| Formula | Space group | Case | Method | Remark | Result | expt. |
|---|---|---|---|---|---|---|
| CrMo2NbN4 | P2/m | +0.75% [100] uniaxial strain | GGA-PBEsol | - | theoretical band gap 0.00 eV | - |
| SnSeTe | P-3m1 | - | vdW-DF-cx | - | density of states N(E) averaged over approximately EF ± 0.2 eV 0.510 states/eV per atom | - |
| SnAs2Se4 | I-4m2 | - | PET-OMat-S (machine-learned potential) | - | min. optical phonon freq. at Γ (imag. as negative) -148.0 cm⁻¹ | - |
| ordered Ge0.0625Si0.9375 | P3m1 | - | GFN1-xTB (tight binding) | - | theoretical band gap 0.25 eV | - |
| ZnCdMg6Se8 | C2/m | - | GGA-PBE | - | ΔHf -1.02 eV per atom | - |
| TiCu | R-3m | - | GGA-PBEsol | - | ΔHf 0.10 eV per atom | TiCu (P4/nmm): formation enthalpy = -22.2 kJ/mol (powder, calorimetry) |
| ordered AlSe0.75S0.25 | P3m1 | - | PBE+D3(BJ) | - | harmonic mean of the directional hole effective masses 0.466 m0 | - |
| ZnMnO2 | P3m1 | +1.6% [1-100] uniaxial strain | MACE-MPA-0 (machine-learned potential) | not the ground state | cell volume per atom 13.3 A^3/atom | - |
| ZrTe2 | P-3m1 | - | LDA | - | density of states N(E) averaged over approximately EF ± 0.2 eV 0.335 states/eV per atom; average electron speed at the Fermi level 5.579 10⁵ m/s; Drude plasma energy ħω_p averaged over directions 3.139 eV; unscreened plasma energy in the basal plane 3.518 eV; ωp ∥ c 2.192 eV; ρ0λ averaged over transport directions 28.48 10⁻¹⁶ Ω m² | - |
| SiCO4 | C2 | - | GGA-PBE | - | lattice parameter a 9.033 Å; unit-cell parameter b 5.267 Å; c-axis lattice parameter 7.091 Å; mass density 2.054 g/cm^3; average nearest-neighbour interatomic distance 1.411 Å; ∠(a, c) of the conventional cell 93.80 ° | - |
| In3P2As | P3m1 | - | r²SCAN | - | Debye temperature from elastic constants 282.9 K | - |
| Ti3SrBa2O9 | Cmmm | ε = -3.6% along [010], all other strain components zero | GGA-PBE | - | average nearest-neighbour interatomic distance 2.112 Å; distance from barium to the closest atom in its first coordination shell 2.725 Å; longest Ba–neighbour distance in the first coordination sphere 2.826 Å | - |
| MnSr2Ge3 | Pnnm | - | GGA-PBE | - | magnetization M 0.00 μ_B/atom | - |
| MoZrN2 | P-6m2 | biaxially strained by +1% in the (0001) plane | SevenNet-l3i5 (machine-learned potential) | - | strain energy 3.340 meV/atom; direction-averaged in-plane stress σip (positive for tension) 4.574 GPa | - |
| K5Cl4I | P4/mmm | - | PET-MAD-S 1.6 (machine-learned potential) | - | cell volume per atom 33.4 A^3/atom | - |
| ordered PtGe0.25Si0.75 | Pm | +1.2% [100] uniaxial strain | GGA-PBEsol | - | longest Ge–neighbour distance in the first coordination sphere 2.918 Å; mean ε_trans -0.403 % | - |